Calculated properties

r²SCAN gives triclinic ordered InAl0.5Ga0.5Te3 (space group P1) a lowest ω_opt(Γ) (< 0 if imaginary) of 33.71 cm-1. In the lab, unstrained Fe3Ge (P63/mmc) shows a volume of 12.21 Å³/atom (diffraction). BLYP gives L12 Fe3Ge (-1.6% biaxial strain in the (001) plane) a V/N of 12.5 Å³ per atom. PET-MAD-S 1.6 (machine-learned potential) predicts that W2TiSiC4 (space group P3m1) (+1% biaxial strain in the (0001) plane) has a V/N of 12.3 Å³ per atom. HSEsol+SOC gives Ta2AuGa (space group Cmm2) a computed band gap of 0.00 eV. HSE predicts that tetragonal H4MgRb2 (space group I4/mmm) (on the lattice of Cs2MgH4) has a computed band gap of 4.00 eV. GGA-PBEsol gives Al2Si2SO5 (space group Cm) a GH of 76.20 GPa, a Hill-averaged Young's modulus of 192.3 GPa, a highest zone-center phonon frequency of the computed cell of 871.3 cm-1, an alloy formation enthalpy from the P-31m parent compounds AlSiO3 and AlSiS3 of 63.94 meV per atom, a Poisson's ratio (Hill) of 0.262 and a longitudinal sound velocity vl (polycrystalline) of 8.688 km s⁻¹. Experimentally, TiS2 (C2/m) has a volume of 39.12 Å³/atom (diffraction). DFT-LDA predicts that hexagonal titanium(IV) sulfide (space group P63mc) has a V/N of 17.8 Å³ per atom. r²SCAN+D3(BJ) predicts that chalcopyrite copper aluminum sulfide (space group I-42d) (+1% uniaxial strain along [001]) has a strain energy of 0.374 meV per atom and a tension-positive uniaxial stress of 0.671 GPa. r²SCAN gives hexagonal Al3Cu2Y (space group P6/mmm) (+4.5% shear strain between [0001] and [11-20]) a mean nearest-neighbour distance of 2.591 Å, a smallest first-neighbour distance of copper of 2.487 Å and a largest Cu–ligand distance in the first coordination shell of 2.582 Å. DFT-LDA predicts that rhombohedral GaPTe2 (space group R-3m) has a density of states within about 0.2 eV of the Fermi energy of 0.233 states/eV per atom and a mean carrier speed at the Fermi energy of 5.340 10⁵ m/s. GGA-PBEsol gives chalcopyrite BeGeN2 (-0.8% biaxial strain in the (100) plane) a strain energy of 1.514 meV per atom and a ⟨σ∥⟩ (tension positive) of -2.837 GPa. r²SCAN predicts that trigonal F6InNaTi (space group P312) has a formation energy per atom of -3.15 eV per atom.